According to r2SCAN, CaPd5 in Cmmm has a formation energy of -0.33 eV per atom.
At the r²SCAN+rVV10 level, the BiCdO2Cl(001) surface in C2/m shows an ionization potential of 8.24 eV.
At the a hybrid's calculation of manganese's light (HSE06 ΔSCF on r²SCAN+U's structure, scaled to measurement) level, ScIn(AsO4)2 in P2_1/c (ion: Mn4+) shows an energy of Mn⁴⁺'s ²E line of 1.80 eV.
According to r²SCAN+rVV10, the (10-14) surface of Pd4Pb5 in R3m (remark: perhaps lowered by a distortion) has a surface energy of 0.89 J/m².
At the HSE (25% exact exchange, 33% in cubic BN) defect energies in mass action level, BP:Be (N_Be = 10^19.45 cm⁻³, T_growth = 1100 °C, anion share = 0.4) shows a log10 of the holes per cm³ of 19.45, a log10 of the solubility per cm³ of 18.92 and a supersaturation of 0.306 eV.
According to r2SCAN, the ThCoP(10-12) surface in P6_3/mmc (remark: on (10−12), nearest to Co) has an energy of CH4's fragments side by side in r2SCAN of -0.46 eV.
At the VASP (PBEsol with hybrid band edges) level, GaN doped to 10^15.8 cm⁻³ with magnesium and grown at 1250 °C in 10^0 bar of hydrogen with the anion chemical potential a fraction 0.9 of the way from the anion-poor to the anion-rich limit (remark: hydrogen from H2 or its compound with the anion, whichever gives it the lower chemical potential) shows an acceptor level of 0.529 eV.
According to r2SCAN, BeCN2 in Pmc2_1 has a net magnetic moment of 0.00 μB per atom.
According to HSE06, K3Cu3Nb2Se8 in C2/c has a calculated least direct gap of 2.55 eV.
At the PBEsol level, the B-type NiSi2 contact to 2.5 × 10²⁰ cm⁻³ doped Si shows a work of separation of 2.64 J/m² and a Fermi level's depth in the slab's own bands of 0.00 eV.
According to a learned potential, on slabs that it relaxed and DFT didn't, GdZnGa in P-6m2 (face: (0 0 1)) has a mean surface energy of the equilibrium shape, from slabs that a learned potential relaxed and DFT didn't of 1.32 J/m², a share of the equilibrium shape on its main form of face, from slabs that a learned potential relaxed and DFT didn't of 76 %, a flatness of the equilibrium shape, from slabs that a learned potential relaxed and DFT didn't of 1.27, an elongation of the equilibrium shape, from slabs that a learned potential relaxed and DFT didn't of 1, a sphericity of the equilibrium shape, from slabs that a learned potential relaxed and DFT didn't of 0.93 and a share of the equilibrium shape on {001}, from slabs that a learned potential relaxed and DFT didn't of 3 %.
At the HSE (33% exact exchange) with charged-cell correction level, InP:Mg (N_Mg = 10^18.3 cm⁻³, T_growth = 1000 °C, anion share = 0.6) shows an acceptor level of 0.0331 eV.
According to PBE, the (110) surface of tetragonal WSi2 in I4/mmm has a work function of 4.30 eV. Experiment gives WSi2 (I4/mmm) a work function of 4.7 eV (300 K).
At the r2SCAN level, LaCoGaGe2 in I4mm shows a calculated band gap of 0.00 eV.
At the PBE level, the CsLa6Bi3(001) surface in I4/mmm shows a surface energy of 0.06 J/m².
At the VASP (RPBE) level, Pd/Ru(0001) at 90 °C shows a lowest exchange energy with the second layer of 1.00 eV, a desorption temperature of 329 K and a CO coverage of 0.26 ML.
According to DD-r²SCANH, Li2CaO2 in P-3m1 has a calculated band gap of 8.17 eV.
According to r2SCAN, the α-tungsten monoboride(105) surface has a work function of 4.96 eV.
According to VASP (PBE, one k-point), the Te–Ga pair in 8-µm-thick silicon with a doping concentration of 3×10¹⁴ cm⁻³ has a first level above the valence edge of 0.836 eV, a last level's depth under the conduction edge of 0.318 eV and a log10 of the dark current of -19.2 A/cm².
At the r2SCAN level, the Ba2CuNiN2(100) surface in Pmmm (without spin polarization) (remark: perhaps lowered by a distortion) shows a surface energy of 0.64 J/m².
According to HSE06, TlGa4As3S2 in P-4m2 has a calculated least direct gap of 1.20 eV.
At the DFT code (LDA) level, the Si-terminated 3C-SiC(111) surface fully covered with Cl, F and H in a 1:1:1 ratio (ε = +2.5%) shows a grafting energy of -0.680 eV per site and an electron affinity of 5.73 eV.
At the HSE06+D3 level, Bi2Br3Cl3 in P3 shows a net magnetic moment of 0.00 μB per atom.
At the r2SCAN level, RhAuZn2 in Fm-3m shows a density of 12.53 g/cm³, an energy above competing phases of 61 meV/atom, a cohesive energy of 3.30 eV/atom and a states at Fermi level of 0.53 per eV per atom.
According to VASP (PBEsol, Makov-Payne), a gate stack of 6 nm HfO2 on 1.25 nm SiO2 with isolated Zr dopants in the HfO2 has a binding energy of 0.000 eV, a log10 of the threshold drift in mV of 0.724, a log10 of the gate leakage in A/cm² of -5.99 and a log10 of the telegraph noise in µV of 2.60.
At the HSE06+D3 level, palladium diphosphide (PdP2) in C2/c shows a net magnetic moment of 0.00 μB per atom.
According to r²SCAN+rVV10, CsSiN2H in Cm has a formation energy of -0.82 eV per atom.
According to r²SCAN+rVV10, AcS in Fm-3m has a density of 7.68 g/cm³, an energy above competing phases of -103 meV/atom, a cohesive energy of 5.79 eV/atom and a states at Fermi level of 0.53 per eV per atom.
At the PBEsol level, Ag/H/2-layer Si/GaP(110) shows a log10 of the density of mid-gap states of 13.33 per eV and cm² and a work of separation of 0.319 J/m².
At the vdW-DF3-opt2 level, LaThTe6 in Amm2 shows a volume of 31.6 Å³ per atom.
According to r²SCAN+rVV10, the (100) surface of SrLaNi4 in F-43m (no spin) has a work function of 2.69 eV.
According to r²SCAN+U, silver bichromate (Ag2Cr2O7) in P-1 has a calculated band gap of 1.51 eV.